DFT results

## 2H-niobium disulfide in P6<sub>3</sub>/mmc
r2SCAN+rVV10 results
energy above the convex hull: 0.0 meV atom⁻¹
volumetric mass density: 4.45 g/cc
experiment: density = 4.41 g/cm³ (hexagonal)

## CsErSiS<sub>4</sub> in P2<sub>1</sub>2<sub>1</sub>2<sub>1</sub>, at 600 K
r2SCAN+rVV10 results
phonon thermal conductivity: 0.57 W/mK
lattice thermal conductivity κ<sub>pure</sub> of isotopically pure material: 0.57 W/mK
lattice thermal conductivity at a grain size of 100 nm: 0.52 W/mK
lattice thermal diffusivity (D<sub>lat</sub>): 0.37 mm²/s
volumetric heat capacity at constant volume: 1.54 MJ/(m³ K)
heat-capacity-weighted mean anharmonic linewidth relative to frequency (%): 4.8

## Cu<sub>2</sub>CdGeTe<sub>2</sub>Se<sub>2</sub> in Fmm2
r2SCAN+rVV10 results
formation energy: -0.28 eV atom⁻¹

## Ti<sub>3</sub>O<sub>5</sub>(SeO<sub>3</sub>) in P1, hole transport
HSE06 with spin–orbit coupling results
thermoelectric power (TEP) at 300 K with doping of 1e+18 per cubic centimetre: 694 μV/K
thermoelectric power (TEP) at 300 K with doping of 1e+19 per cubic centimetre: 496 μV/K
thermoelectric power (TEP) at 300 K with doping of 1e+20 per cubic centimetre: 300 μV/K
thermoelectric power (TEP) at 300 K with doping of 1e+21 per cubic centimetre: 118 μV/K

## rhombohedral tungsten disulfide
r2SCAN and r2SCAN+rVV10 results
ε<sub>∞</sub>: 10.7
ionic dielectric constant: 0.02
refractive index (RI): 3.27
n<sub>max</sub> − n<sub>min</sub>: 1.307
electronic zero-frequency reflectivity R(0): 0.283
α<sub>e</sub>: 9.91 Å³ per formula unit
experiment: electronic permittivity = 6.8 (3R, along c, from reflectance at 0.83 um, at liquid-nitrogen temperature); WS2 (P63/mmc): refractive index = 3.75 (at 1550 nm, in the basal plane, spectroscopic ellipsometry), size of the birefringence = 1.31 (roughly, optically negative, for light of 1,550 nm, by spectroscopic ellipsometry, on exfoliated multilayer flakes)

## CaNb3O8 in Cm
PBEsol+U results
remark: signs depend on the cell's orientation
piezoelectric modulus e<sub>11</sub>: 0.51 C m⁻²
piezoelectric modulus e<sub>12</sub>: 0.11 C m⁻²
piezoelectric modulus e<sub>13</sub>: 0.59 C m⁻²
piezoelectric modulus e<sub>15</sub>: -0.21 C m⁻²
piezoelectric modulus e<sub>24</sub>: -1.48 C m⁻²
piezoelectric modulus e<sub>26</sub>: 0.18 C m⁻²

## Ta<sub>4</sub>Co<sub>5</sub>As<sub>5</sub> in I-4
r2SCAN with spin–orbit coupling results
remark: The undoped crystal's own electrons and holes change the coefficient by 10 μV/K or more up to 10¹⁹ per cm³ at 900 K, and the second set's often at heavier doping and lower temperature too. Those values, of which some even have their sign reversed, hang on the gap, and on giving electrons and holes the same relaxation time. r2SCAN usually makes a gap too narrow. HSE06 gives these bands a gap of 1.81 eV; The holes are so heavy that they may hop rather than move in bands, which the calculation assumes
n<sub>i</sub> at 900 K: 5.6e+17 cm^-3

## ordered CdTe<sub>0.25</sub>S<sub>0.75</sub> in R3m, at 300 K
r2SCAN+rVV10 results
κ<sub>L</sub> along a: 4.2 W/mK
lattice contribution to the b-axis thermal conductivity: 4.2 W/mK
κ<sub>lat</sub> (c axis): 2.7 W/mK